Calculated properties

Formula, Symmetry, Case, Functional, Remark, Result, observed
LiSrBi, Pnma, "V_Bi⁰ center, 24-site supercell", r2SCAN, -, net spin moment of the cell 1 μB; largest spin moment on one atom 0.065 μB, -
Ge₃SiC, Cm, "(010) surface, 5.5 Å slab", optB88-vdW, doubtful: it includes the strain energy of another functional's geometry, surface energy 0.98 J/m², -
scheelite-type CaMoO₄, -, -, WC, -, calculated band gap 3.48 eV, "band gap = 3.87 eV (powder, optical band gap)"
SrLaAsS, R3m, "La_Sr⁰ center, 28-site supercell", HSE06, -, calculated widest gap near the Fermi level 1.135 eV; calculated gap between filled and empty levels 0.000 eV, -
NaY2AgSe4, P2/m, "neutral Y vacancy (site 1 of 2), 32-atom cell", PBEsol, "doubtful: the moment doesn't fit the electron count, so bands are partly filled on this k-mesh", net spin moment of the cell 0.601 μB; largest spin moment on one atom 0.076 μB, -
MnFe9Co2, P4/mmm, -, PBEsol+DMFT, -, largest lasting moment of a d shell in the paramagnet 3.018 μB; largest instantaneous moment of a d shell 3.345 μB, -
FeCo₂Ga, Fm3̄m, -, HSE06, -, density of states within about 0.4 eV of the Fermi level 0.558 states/eV per atom; spin polarisation near the Fermi level -56.09 %; largest spin moment on one atom 3.231 μB, -
Y₃Ni₆Al₂, Im3̄m, "Sn_Al center, 1 out of 8", AM05, -, density of states within about 0.4 eV of the Fermi level 0.688 states/eV per atom, -
Li₂MgCoN₂, R3m, -, r²SCAN+rVV10, not the ground state, volume 9.7 Å³ per atom, -
LaYCu₂O₄, P3̄m1, -, HSE06, -, calculated band gap 3.90 eV, -
TiW₆, R3̄, "(112̄0) surface, 5.9 Å slab", optB88-vdW, -, density of states within about 0.2 eV of the Fermi level 1.156 states/eV per atom, -
HfTa5Mo6, Immm, -, r2SCAN, -, density of states within about 0.4 eV of the Fermi level 0.905 states/eV per atom, -